DFT results

At the CAM-B3LYP level, tetragonal KGaSnS4 [I-4] (-1.5% biaxial strain in the (001) plane) shows a computed minimum direct band gap of 6.322 eV. Experiment gives unstrained KGaSnS4 (cubic, Pa-3) a band gap of 2.1 eV.
According to HISS+SOC, stannite Cu2CdSiTe4 [I-42m] (+1% biaxial strain in the (110) plane) has a computed minimum direct band gap of 1.415 eV, a strain energy per atom of 1.728 meV atom⁻¹ and an average of the two in-plane principal stresses (tension taken as positive) of 0.987 GPa.
At the HISS level, monoclinic YInGe2O7 [C2] (+2% biaxial strain in the (001) plane, other dimensions held) shows a computed minimum direct band gap of 5.473 eV.
At the HSE level, tetragonal CdGa2O4 [P-42m] (-1.2% biaxial strain in the (001) plane) shows a computed minimum direct band gap of 3.163 eV. Measurements on unstrained CdGa2O4 (Fd-3m) find a band gap of 3.5 eV (powder, diffuse reflectance).
According to M06, orthorhombic Au3VS2Te2 [Cmm2] has a computed minimum direct band gap of 1.930 eV.
At the GW (G₀W₀@HSE06) level, tetragonal AgCuZnSiSe4 [I-4] shows a computed minimum direct band gap of 2.036 eV.
According to DD-r2SCANH, RbYS2 [P63/mmc] has a computed minimum direct band gap of 4.739 eV.
According to DD-PBE0, monoclinic Ba4S3O [C2/m] (on the lattice of Ra4S3O) has a computed minimum direct band gap of 3.812 eV.
According to DFT-LDA, tetragonal ScAlN2 [P4/mmm] (-0.8% biaxial strain in the (001) plane) has a computed minimum direct band gap of 0.577 eV.
At the RS-DDH level, orthorhombic LuTaO4 [Cmc2_1] (on the lattice of LaTaO4) shows a computed minimum direct band gap of 5.868 eV.
According to HSE, orthorhombic RbSc2Cl7 [Cmmm] (-3% biaxial strain in the (001) plane) has a computed minimum direct band gap of 3.859 eV.
According to HSE, orthorhombic InGaAl2N4 [Amm2] (-1.5% biaxial strain in the (001) plane, other dimensions held) has a computed minimum direct band gap of 3.037 eV.